{"formula": "WCo₄Cu", "sg": "F-43m, #216", "xc": "DFT-r2SCAN", "remark": "doubtful: a missing or small moment may come from starting with too little spin, or none", "V/N [Å^3/atom]": 11.2}
{"formula": "K₆OSe₂", "sg": "P-3m1, #164", "xc": "DFT-r2SCAN", "V/N [Å^3/atom]": 28.6}
{"formula": "TaTi", "sg": "P-3m1, #164", "case": "superlattice with 4/4 periodicity", "xc": "DFT-r2SCAN", "V/N [Å^3/atom]": 17.9}
{"formula": "Cr₂Co₂SiGe", "sg": "P-3m1, #164", "case": "superlattice with 2/2 periodicity", "xc": "PET-OMat-S (machine-learned potential)", "V/N [Å^3/atom]": 11.8}
{"formula": "Mn", "sg": "Im-3m, #229", "xc": "DFT (LDA)", "V/N [Å^3/atom]": 10.1, "experiment": "Mn (I-43m): volume 12.20 Å³/atom (diffraction)"}
{"formula": "TaCo₂", "sg": "Fd-3m, #227", "xc": "DFT-r2SCAN", "remark": "doubtful", "V/N [Å^3/atom]": 12.8, "experiment": "volume 12.59 Å³/atom (diffraction)"}
{"formula": "Hf₄AgHgN₂", "sg": "P-3m1, #164", "case": "superlattice with 2/2 periodicity", "xc": "DFT-PBEsol", "V/N [Å^3/atom]": 16.0}
{"formula": "MoNi₃", "sg": "Pm-3m, #221", "xc": "DFT-PBEsol", "V/N [Å^3/atom]": 11.6, "experiment": "MoNi3 (Pmmn): volume 11.90 Å³/atom (diffraction)"}
{"formula": "TiCr₂", "sg": "Fd-3m, #227", "xc": "HISS", "V/N [Å^3/atom]": 12.8, "experiment": "TiCr2 (P63/mmc): volume 14.05 Å³/atom (diffraction)"}
{"formula": "BaSrCa₂Ag₂", "sg": "Amm2, #38", "case": "superlattice with 1/1 periodicity", "xc": "DFT-PBEsol", "V/N [Å^3/atom]": 33.7}
{"formula": "LaIrPdSb₂", "sg": "P4/nmm, #129", "xc": "DFT-r2SCAN", "V/N [Å^3/atom]": 22.4}
{"formula": "Ni₂In₃", "sg": "P-3m1, #164", "xc": "DFT-r2SCAN", "V/N [Å^3/atom]": 17.6, "experiment": "volume 17.65 Å³/atom (diffraction)"}
{"formula": "BaSr₃In₄As₂P₂", "sg": "Cm, #8", "case": "superlattice with 2/2 periodicity", "xc": "HISS", "V/N [Å^3/atom]": 31.0}
{"formula": "SnGeSTe", "sg": "R3m, #160", "xc": "DFT-PBEsol", "V/N [Å^3/atom]": 25.1}
{"formula": "LiAuSe", "sg": "Cmcm, #63", "xc": "DFT-r2SCAN", "V/N [Å^3/atom]": 24.8}
{"formula": "HfTiNb₄", "sg": "Amm2, #38", "case": "superlattice with 1/1 periodicity", "xc": "DFT-r2SCAN", "V/N [Å^3/atom]": 18.5}
{"formula": "Pd4Ag2ZnHg", "sg": "Pmmm", "case": "3 + 3 superlattice", "xc": "DFT-r2SCAN", "V/N [Å^3/atom]": 15.9}
{"formula": "SrAuSnPb", "sg": "C2/m, #12", "case": "superlattice with 2/2 periodicity", "xc": "PET-OMAD-S (machine-learned potential)", "V/N [Å^3/atom]": 28.4}
{"formula": "KBiSTe", "sg": "P2₁/m, #11", "xc": "DFT-PBEsol", "V/N [Å^3/atom]": 31.0}
{"formula": "delafossite AgGaO₂", "sg": "R-3m, #166", "xc": "DFT-r2SCAN", "V/N [Å^3/atom]": 12.0, "experiment": "AgGaO2 (Pna21): volume 13.59 Å³/atom (293 K, diffraction)"}
{"formula": "CdHgSe₂", "sg": "P-4m2, #115", "case": "superlattice with 3/3 periodicity", "xc": "Stillinger-Weber (force field)", "V/N [Å^3/atom]": 27.9}
{"formula": "Ag₂ZnCdInGa", "sg": "Pm, #6", "case": "superlattice with 1/1 periodicity", "xc": "DFT-HSE06", "V/N [Å^3/atom]": 19.5}
{"formula": "Ta₂CoAgCu₄", "sg": "P2₁/m, #11", "case": "superlattice with 2/2 periodicity", "xc": "DFT-r2SCAN", "V/N [Å^3/atom]": 13.5}
{"formula": "CoPdSi₂", "sg": "P2₁/m, #11", "case": "superlattice with 1/1 periodicity", "xc": "DFT-PBEsol", "V/N [Å^3/atom]": 12.9}